O$_6$Pb$_2$SiTi (P4/mmm, No. 123)
functional: DFT (PBEsol)
transverse speed of sound in a polycrystal: 3.578 km/s
elastic Debye temperature: 529.7 K

ZnInAlO4 (Imma)
functional: r2SCAN meta-GGA
volume: 11.1 Å³ per atom

LiFeVO4 (Cmcm)
functional: PBE+U
computed gap between filled and empty bands at the mesh's k-points, which can be wider than the band gap (0 if under 0.1 eV): 2.62 eV

ordered Ge$_{0.25}$Si$_{0.75}$O$_2$ (Cmmm, No. 65), under uniaxial strain of -1.5% in the [010] direction
functional: DFT (PBE)
computed band gap: 3.69 eV

Co$_3$Fe$_2$Ni$_3$ (P4mm, No. 99), (110) plane strained biaxially by +4.5%
functional: MACE-MPA-0 (machine-learned potential)
energy relative to the unstrained cell: 45.60 meV/atom
mean in-plane stress, positive in tension: 13.62 GPa

ordered NiSn$_{0.75}$Si$_{0.25}$ (Pm, No. 6), under biaxial strain of +3% in the (010) plane, other dimensions fixed
functional: r2SCAN meta-GGA
mean distance to the nearest neighbour: 2.445 Å
shortest distance from Si to its first shell of neighbours: 2.260 Å
longest distance from Si to its first shell of neighbours: 2.475 Å

wurtzite indium phosphide (P6$_3$mc, No. 186), at 0.5 gigapascals
functional: DFT (PBEsol)
lowest optical phonon at the zone centre (negative if imaginary): 49.58 cm⁻¹

Au$_3$Ni$_3$Sn$_2$ (Pm, No. 6), (001) plane strained biaxially by -0.5%
functional: MACE-MPA-0 (machine-learned potential)
volume: 16.2 Å³ per atom

BaVO2S (Pmm2), +0.75% uniaxial strain along [010]
functional: MACE-MPA-0 (machine-learned potential)
remark: doubtful: it relaxed to a cell whose proportions differ from the given one's by over 8%
energy relative to the unstrained cell: 0.410 meV/atom
uniaxial stress, positive in tension: 0.943 GPa

C$_2$N$_3$Ti$_5$ (C2/m, No. 12), (001) plane strained biaxially by +0.5%
functional: PET-OMat-S (machine-learned potential)
energy relative to the unstrained cell: 0.833 meV/atom
mean in-plane stress, positive in tension: 2.695 GPa

Bi$_2$Te$_3$ (bismuth telluride), two-dimensional structure
functional: PBE+D3(BJ)
remark: doubtful
hole mass (harmonic mean over directions): 0.486 m_e

V2O5 (I4/mmm), at 12 GPa
functional: DFT (PBE)
volume: 14.2 Å³ per atom
measured: V2O5 (Pmmn) at ambient pressure: volume = 12.91 Å³/atom (diffraction)

ordered MoSe$_{1.5}$Te$_{0.5}$ (P3m1, No. 156)
functional: DFT-LDA
electron effective mass: 0.51 electron masses

ordered NbAs$_{0.5}$P$_{0.5}$ (Pc, No. 7)
functional: SCAN
computed band gap: 0.00 eV

Na4Fe4PAs3 (Pmm2)
functional: PET-OMat-S (machine-learned potential)
shear modulus (Hill average): 28.27 GPa
Young's modulus (Hill average): 69.17 GPa

BaMo$_6$S$_8$ (R$\bar{3}$, No. 148), (0001) plane strained biaxially by -1.6%
functional: DFT (PBEsol)
lattice constant a: 9.009 Å
lattice constant c: 11.80 Å
density: 5.820 g/cm³
mean distance to the nearest neighbour: 2.430 Å
shortest distance from S to its first shell of neighbours: 2.365 Å
longest distance from S to its first shell of neighbours: 2.533 Å
measured: unstrained BaMo6S8 (rhombohedral, R-3): a = 9.31, c = 11.7 Å (hexagonal axes)